Within r2SCAN, cotunnite (lead chloride) (Pnma) (uniaxially strained by +1.6% along [100], zero transverse strain) is found to have a computed band gap of 4.29 eV. In the lab, unstrained PbCl2 (orthorhombic, Pnma) shows a band gap of 4.88 eV (298 K).
MgSiPAs (R3m) was studied in PBE+SOC, where its computed band gap equals 0.00 eV.
Within LDA, AlBC (P-6m2) is found to have a computed band gap of 0.00 eV.
Mg2GeSiO6 (R3) was studied in HSE03, where its computed band gap equals 6.34 eV.
beta-germanium nitride ((0001)-plane biaxial strain: -1%) was studied in PBEsol, where its computed band gap equals 1.88 eV.
WS2 (tungsten disulfide) (Pmn2_1) was studied in r2SCAN+rVV10, where its computed band gap equals 0.00 eV. Experimentally, WS2 (P63/mmc) has a band gap of 1.3 eV (single crystal, p-type).
Within GW (G₀W₀@PBE), In2GaP3 (P3m1) is found to have a computed band gap of 1.23 eV.
Cd2MnZnS4 (Cm) was studied in PBEsol+U, where its computed band gap equals 0.99 eV.
beta-silicon nitride was studied in PBE0@PBE, where its computed band gap equals 6.41 eV. When Si3N4 (amorphous) is measured, the band gap is 5.0 eV (298 K).
Within PBEsol, CdZnSeTe (P3m1) (fixed MgZnSeTe cell) is found to have a computed band gap of 0.76 eV.
Within PBE+D3(BJ), SnO2 (tin dioxide) (I4/m) is found to have a computed band gap of 1.72 eV. Measurements on SnO2 (phase not stated) find a band gap of 3.5 eV (before swift heavy ion irradiation).
Within PBEsol, Sn3Si7 (I-4m2) ([001] axis strained uniaxially by -0.75%) is found to have a computed band gap of 0.00 eV.
4H-zinc sulfide (P6_3mc) was studied in r2SCANh, where its computed band gap equals 3.53 eV. Experimentally, it has a band gap of 3.85 eV (4H).
Within HSE06@PBE, In3GaSe4 (P3m1) ((0001)-plane biaxial strain: -3%) is found to have a computed band gap of 1.56 eV.
LaY3O6 (R3) was studied in PBE, where its computed band gap equals 4.31 eV.
CsCl (cesium chloride) (Fm-3m) (fixed RbCl cell) was studied in GW (G₀W₀@PBE), where its computed band gap equals 7.68 eV. In the lab, unstrained CsCl (Pm-3m) shows a band gap of 8.2 eV.
BaSrHf2O6 (P4/mmm) was studied in HSE06@PBE, where its computed band gap equals 5.40 eV.
Within PBE, LaPd2Si2 (I4/mmm) (on the lattice of LaMn2Si2) is found to have a computed band gap of 0.00 eV. When unstrained LaPd2Si2 (I4/mmm) is measured, the band gap is 0 eV (a metal, no gap).
Within PBE+D3(BJ), rock-salt barium selenide (under 1.5 GPa pressure) is found to have a computed band gap of 1.85 eV. Measurements on BaSe (Fm-3m) at ambient pressure find a band gap of 3.58 eV.
Within LDA, hexagonal close-packed vanadium is found to have a computed band gap of 0.00 eV. Experiment gives V (phase not stated) a band gap of 0 eV (metallic, no gap).
MgCdGa2Al2O8 (Imm2) (uniaxially strained by +2% along [100], zero transverse strain) was studied in HSE06@PBE, where its computed band gap equals 4.34 eV.
Within PBEsol, Rb2SnBr4Cl2 (I4/mmm) is found to have a computed band gap of 1.34 eV.
Within PBE+D3(BJ), Li4H3O3Cl (P2_1/m) is found to have a computed band gap of 4.69 eV.
Ba3SrO4 (Pm-3m) ([001] axis strained uniaxially by +1.5%) was studied in HSE06@PBE, where its computed band gap equals 3.59 eV.